Simulation summary

rock salt PbTe was studied in WC, where its volume equals 33.7 Å³ per atom. As measured, it has a volume of 33.36 Å³/atom (120 K, diffraction).
KAlSTe in Pmm2 was studied in PET-OMAD-S (machine-learned potential), where its formation energy equals -0.85 eV per atom.
Within MACE-MPA-0 (machine-learned potential), PbCaTi₂O₆ in I-42m is found to have a wavenumber of the lowest-lying optical phonon at the Brillouin zone centre (negative if imaginary) of -132.9 cm^-1.
Within PW91, AgCu₃In₂ in Amm2 (+1.2% biaxial strain parallel to (001)) is found to have a calculated E_gap of 0.00 eV.
MgCdSSe in R3m was studied in PET-OMat-S (machine-learned potential), where its volume equals 20.9 Å³ per atom.
LiAg₂ in P-3m1 was studied in PBEsol, where its second-order elastic constant C13 equals 34.40 GPa, its second-order elastic constant C33 equals 114.1 GPa, its second-order elastic constant C44 equals 17.63 GPa, its Poisson's ratio (Hill) equals 0.340, its longitudinal wave velocity of the polycrystalline aggregate equals 3.756 km/s and its isotropic aggregate V_S equals 1.850 km/s.
Within BLYP, Ga₅P₄As in R3m is found to have a CBM effective mass of 0.10 m₀.
Within PBEsol, CaGe₄S₅ in I4/mmm is found to have a volume of 19.9 Å³ per atom.
Within PBE, Li₂Co₃TaO₈ in R-3m is found to have a hole conductivity effective mass (directional harmonic mean) of 2.708 m₀, a Voigt–Reuss–Hill shear modulus of 63.76 GPa, a Hill-averaged Young's modulus of 165.5 GPa, a second-order elastic constant C11 of 237.5 GPa and a second-order elastic constant C12 of 99.56 GPa.
Within PBEsol, CoPdSi₂ in P2₁ (+2% biaxial strain parallel to (100)) is found to have a lattice constant a of 4.489 Å, a cell length b of 4.704 Å, a unit-cell parameter c of 4.696 Å, a ρ of 7.422 g/cc, an average nearest-neighbor distance of 2.384 Å and a smallest first-neighbour distance of silicon of 2.357 Å.
Within r2SCAN+D3(BJ), TaMo3S5Se3 in P3m1 (+2% biaxial strain in the (0001) plane) is found to have a calculated E_gap of 0.00 eV.
Within SevenNet-0 (machine-learned potential), SrAg4SbBi in R3m is found to have a bulk modulus K of 46 GPa.